DFT-r2SCAN run on Co3Ni4 in I4/mmm finished: shear modulus = 104 GPa, Young's modulus E = 271 GPa
r²SCAN+rVV10 run on Fe1 Ru2 Si1 in Fm-3m finished: formation enthalpy = -0.5 eV per atom
DFT-r2SCAN run on Sc16MgAl47 in I4/mmm, (101) surface finished: specific surface energy = 1.4 J/m²
RPBE run on Tb3Cu2Ge4 in C2/m finished: RPBE adsorption energy difference ΔE_H − ΔE_OH = 0.82 eV
DFT-r2SCAN run on Bi1 Ca1 Pd1 in Pnma finished: formation enthalpy = -0.8 eV per atom
r²SCAN+rVV10 run on Ba3 Cu11 in Immm finished: shear modulus = 28 GPa, Young's modulus E = 74 GPa
DFT-r2SCAN run on alpha-SrSiO3 in C2/c, interstitial Be finished: relaxation volume Ω_rel of an interstitial beryllium atom = 9.6 Å³, Δμ_tot of the cell upon incorporation of a single Be atom = 0.00 Bohr magnetons
DFT-PBEsol run on Co1 Ga8 Sm2 in P4/mmm finished: crystal density = 7.75 g/cc, energy relative to competing phases = 22 meV per atom, N(EF) = 0.36 per eV per atom
DFT-r2SCAN run on HfMn3 in P3m1 finished: formation energy of the most stable exchange antisite pair = -0.30 eV
DFT-HSE06 run on grossite (CaAl4O7) finished: theoretical lowest direct bandgap = 5.82 eV, crystal density = 2.89 g/cc, energy relative to competing phases = -13 meV per atom [experiment: density = 2.86 g/cm³ (monoclinic)]
the study of doping limits (r²SCAN, against HSE06's band edges) run on O1 Se1 Zn2 in I-42d finished: upper limit of the Fermi level under n-type doping, measured down from the CBM = -1.04 eV, p-type Fermi-level pinning energy above the valence-band maximum = 0.03 eV
the study of a defect (r²SCAN, against HSE06's band edges) run on SiB3 in Imma, interstitial P finished: E_f(defect) at EF = (EV + EC)/2 for the most favorable chemical potentials = 4.77 eV, formation energy of the interstitial with the Fermi level at midgap, referenced to the pure element = 2.84 eV
DD-r²SCANH with spin-orbit coupling run on Hg1 Mg1 Te2 in I-42d finished: difference between the lowest direct and fundamental band gaps (E_dir − Eg) in DD-r2SCANH = 0.00 eV
DFT-r2SCAN run on wurtzite BeO finished: average volume per atom = 7 Å^3/atom [experiment: volume = 6.90 Å³/atom (diffraction)]
DFT-r2SCAN run on Mo1 W7 (110) surface in Im-3m finished: adsorption energy of H2O calculated with the r²SCAN functional = -0.67 eV, adsorption energy of NH3 calculated with the r²SCAN functional = -1.09 eV, r2SCAN adsorption energy difference (H2O minus NH3) = 0.425 eV
DFT-r2SCAN run on Ca1 Mg5 Y2 in Cmmm finished: total magnetic moment per atom = 0.0 μB/atom